Crystal & Space group & Theory & Mean atomic volume [Å3/atom] & experiment \\
\hline
AsPtV6 & Pm-3 & r²SCAN & 13.5 & - \\
C17H18O3 & P-1 & r2SCAN+rVV10 & 8.7 & - \\
BaFePr2S5 & I4/mcm & r²SCAN & 23.7 & - \\
InZn2 & P63/mmc & r²SCAN & 18.4 & - \\
Ba4Cu2RhZn & P-6m2 & r2SCAN+rVV10 & 35.6 & - \\
Ag2Au2Sb & P4/mbm & r²SCAN & 19.8 & - \\
magnesium cobalt pyrophosphate & P21/c & r2SCAN+U & 11.0 & - \\
AsF6ISe6 & P2/c & r2SCAN+rVV10 & 22.0 & volume 22.54 Å³/atom (diffraction) \\
Ba2Ir4MgSi4 & Cmcm & r²SCAN & 19.8 & - \\
FePt14Rh & Amm2 & r²SCAN & 15.1 & - \\
Rb4AgBr5 & I4 & r2SCAN+rVV10 & 36.5 & - \\
Al4InPt3Sr2 & P-4m2 & r²SCAN & 20.6 & - \\